Computed values

According to GGA-PBEsol, a neutral Ti vacancy in rhombohedral BaTiO3 (R3m) (35-atom cell) has a largest on-site spin moment of 0.208 μB. According to PBE+U, Li2CrO3 (C2/c, no. 15) has a largest on-site spin moment of 2.067 μB. At the RPBE level, the VCr2O6 (001) surface (P4_2/mnm, no. 136) (4.3 Å film) shows a largest on-site spin moment of 2.080 μB. At the PW91+U level, the CdMnZnTe3 (010) surface (Imm2, no. 44) (6.6 Å film) shows a largest on-site spin moment of 4.546 μB. At the GGA-PBE level, the (11-20) surface of KCrS2 (R-3m) (3.6 Å film) shows a largest on-site spin moment of 2.938 μB. According to GGA-PBEsol, N substituting for O (next to 3 Cd and 1 Sn) in CdSnO3 (C2/m) (5.56% N) (remark: doubtful) has a largest on-site spin moment of 0.484 μB. As measured, CrF2 (P21/c) has an ordered moment of 3.6 μB (monoclinic distorted rutile, for Cr, neutron powder diffraction). At the GGA-PBE level, chromous fluoride (P2_1/c, no. 14) shows a largest on-site spin moment of 3.736 μB. According to LAK, the monoclinic nickel tungsten oxide (001) surface (7.4 Å film) has a largest on-site spin moment of 1.704 μB. According to PBE+D3(BJ), an isolated sheet of copper(II) metasilicate (Pmma, no. 51) (2 layers) (remark: not the ground state) has a largest on-site spin moment of 0.652 μB. According to GGA-PBEsol, AgCrSTe (Cm) has a largest on-site spin moment of 2.652 μB. According to GGA-PBEsol, Heusler FeCo2In has a largest on-site spin moment of 2.797 μB. According to r²SCAN, copper chromium diselenide (R3m, no. 160) has a largest on-site spin moment of 3.131 μB.